[DFT (r2SCAN)] La-Pd-Ga compound LaPdGa [C2/m, #12]: electron-phonon coupling constant λ = 0.667, electrons' mean free path at 300 K = 3.451 nm
[PET-OMAD-S (machine-learned potential)] BeZn4S4Te [R3m, #160]: lowest optical phonon at the zone centre (negative if imaginary) = 36.82 cm⁻¹
[SevenNet-0 (machine-learned potential)] CuAl3As2Se2 [P-4m2]: shear modulus (Hill average) = 27.34 GPa, Young's modulus (Hill average) = 72.16 GPa, elastic constant C11 = 110.7 GPa, elastic constant C12 = 38.07 GPa, elastic constant C13 = 53.25 GPa, elastic constant C33 = 90.10 GPa
[DFT (PBEsol)] AuCoP [P4/nmm]: calculated band gap = 0.0 eV
[DFT (PBEsol)] lutetium disilicide [I4_1/amd, #141]: resistivity from phonons at 300 K (in the basal plane) = 45.85 μΩ cm, resistivity from phonons at 300 K (along c) = 21.00 μΩ cm, electron-phonon coupling constant λ = 0.754, electrons' mean free path at 300 K = 4.387 nm
[rev-vdW-DF2] magnesium aluminum telluride (MgAl2Te4) [R-3m, #166]: volume = 31 Å³ per atom
[r2SCAN0] Mg2Zn2S3Te [P3m1]: volume = 23 Å³ per atom
[hybrid DFT (HSE06)] chromium silver selenide (CrAg3Se4) [P-43m, #215] (remark: doubtful: the cell isn't fully relaxed): calculated band gap = 0.0 eV
[r2SCAN+SOC] Ta-Zr-W compound Ta3ZrW2 [P4/mmm, #123], using the Ta3NbW2 cell parameters: density of states within about 0.2 eV of the Fermi level = 0.883 states/eV per atom
[DFT (LDA)] spinel zinc gallate [Fd-3m, #227]: calculated band gap = 2.6 eV
[hybrid DFT (HSE06)] CdMg3O4 [P-4m2]: elastic constant C33 = 142.2 GPa, elastic constant C44 = 62.99 GPa, Poisson's ratio (Hill average) = 0.350, longitudinal speed of sound in a polycrystal = 6.573 km/s, transverse speed of sound in a polycrystal = 3.158 km/s, elastic Debye temperature = 451.2 K
[hybrid DFT (HSE06)] galena (PbS) [Fm-3m]: volume = 27 Å³ per atom [expt.: volume = 25.91 Å³/atom (150 K, diffraction)]